When lead metastannate in Pm-3m (on the lattice of BaSnO3) is calculated with GGA-PBEsol, the calculated lowest direct band-gap energy E_dir is 1.119 eV. In experiments on unstrained PbSnO3 (Fd-3m), the band gap is 2.8 eV (powder, UV-vis diffuse reflectance).